Simulation summary

According to AM05, gadolinium monosilicide (GdSi) in Pnma (remark: in its own antiferromagnetic order) has a net moment of 0.00 μB/atom. When it is measured, the saturation moment per atom is 3.65 μB (single crystal, in a saturating field, 4.2 K, pulsed-field magnetization up to 40 T).
At the revPBE level, rutile iron(II) fluoride (remark: in its own antiferromagnetic order) shows a net moment of 0.00 μB/atom. In experiments on FeF2 (amorphous), the saturation moment per atom is 1.3 μB (film, approximate; saturated at high field, below 21 K, magnetization).
According to B3LYP, manganese bismuth telluride (Bi2MnTe4) in R-3m (remark: it relaxed far from the starting structure; in its own antiferromagnetic order) has a net moment of 0.00 μB/atom.
According to PBE0, Co3Al2Si3O12 in Ia-3d (remark: in its own antiferromagnetic order) has a net moment of 0.00 μB/atom.
At the LAK level, spinel ZnCr2S4 in Fd-3m shows a net moment of 0.86 μB/atom. When ZnCr2S4 (Fd-3m) is measured, the saturation moment per atom is 0.8571 μB (single crystal, in a saturating field, 1.5 K, pulsed-field magnetisation).
According to rVV10, strontium hexaferrite (SrFe12O19) has a net moment of 0.50 μB/atom. Experimentally, it has a saturation moment per atom of 0.625 μB.
At the RPBE level, kotoite-type nickel orthoborate (remark: in its own antiferromagnetic order) shows a net moment of 0.00 μB/atom.
At the DFT (PBEsol) level, CoGa2O4 in Imma (remark: in its own antiferromagnetic order) shows a net moment of 0.00 μB/atom.
According to hybrid DFT (HSE06), Th3P4-type La3Se4 has a net moment of 0.00 μB/atom.
According to PBE+U, Na7Co2O6 in C2/c (remark: in its own antiferromagnetic order) has a net moment of 0.00 μB/atom.
According to vdW-DF2, nickel sulfate (NiSO4) in Cmcm (remark: in its own antiferromagnetic order) has a net moment of 0.00 μB/atom.
According to r2SCAN+rVV10, europium diselenide (EuSe2) in I4/mcm has a net moment of 2.33 μB/atom. Experimentally, it has a saturation moment per atom of 2.333 μB (tetragonal, single crystal, in a saturating field, 2 K, isothermal magnetisation).
According to AM05, dicobalt boride (Co2B) in I4/mcm has a net moment of 0.59 μB/atom. As measured, Co2B (I4/mcm) has a saturation moment per atom of 0.507 μB (Al2Cu type, bulk magnetic measurements).
At the revPBE level, Nd3 Te4 in I-43d (remark: 4f moments left out) shows a net moment of 0.00 μB/atom.
At the revPBE+D3 level, dwornikite (NiSO4·H2O) (remark: D3 may have made this false; in its own antiferromagnetic order) shows a net moment of 0.00 μB/atom.
At the vdW-DF-cx level, AlB2-type manganese diboride (remark: in its own antiferromagnetic order) shows a net moment of 0.00 μB/atom. Experimentally, it has a saturation moment per atom of 0.0833 μB (AlB2 type, bulk magnetic measurements).
At the r2SCAN+D3 level, spinel mercury chromium sulfide (remark: D3 may have made this false) shows a net moment of 0.86 μB/atom. Measurements on it find a saturation moment per atom of 0.764 μB (spinel).
According to LAK, C15 GdFe2 in Fd-3m has a net moment of 1.20 μB/atom. Experiment gives it a saturation moment per atom of 1.13 μB (MgCu2 type).
At the r2SCAN+D3 level, Cu12 S13 Sb4 in I-43m shows a net moment of 0.07 μB/atom.
At the RPBE level, Tl2CeP2S7 in P21/c (remark: it relaxed far from the starting structure) shows a net moment of 0.08 μB/atom.
At the HSEsol level, L12 Fe3Pt in Pm-3m shows a net moment of 2.45 μB/atom. In experiments on it, the saturation moment per atom is 2.2 μB (Cu3Au (L1_2) type, ordered, extrapolated to 0 K, magnetization).
According to AM05, lawrencite (ferrous chloride) in R-3m (remark: it relaxed far from the starting structure) has a net moment of 1.33 μB/atom. Experimentally, it has a saturation moment per atom of 1.467 μB (single crystal, in a saturating field, 4.2 K, saturation magnetisation above the metamagnetic transition).
At the rev-vdW-DF2 level, B2 Co3 Y1 in P6/mmm shows a net moment of 0.00 μB/atom.
At the revTPSS level, molybdenum diiodide (MoI2) in Cmce (remark: it relaxed far from the starting structure) shows a net moment of 0.00 μB/atom.
At the revTPSS level, iron disilicide (FeSi2) in Cmce shows a net moment of 0.00 μB/atom.
According to B3LYP, cubic cobalt diselenide in Pa-3 has a net moment of 0.33 μB/atom.
At the DFT (PBE) level, Al1 Sc2 in P6_3/mmc shows a net moment of 0.00 μB/atom.
According to PBE+D3, C40 niobium disilicide has a net moment of 0.00 μB/atom.
According to BEEF-vdW, AlB2-type VB2 in P6/mmm has a net moment of 0.00 μB/atom.
At the r2SCAN+rVV10 level, perovskite erbium orthoferrite (remark: in its own antiferromagnetic order; 4f moments left out) shows a net moment of 0.00 μB/atom.
At the RPBE level, filled skutterudite CaFe4Sb12 shows a net moment of 0.12 μB/atom.
According to DFT-LDA, C15 ZrCr2 in Fd-3m has a net moment of 0.00 μB/atom.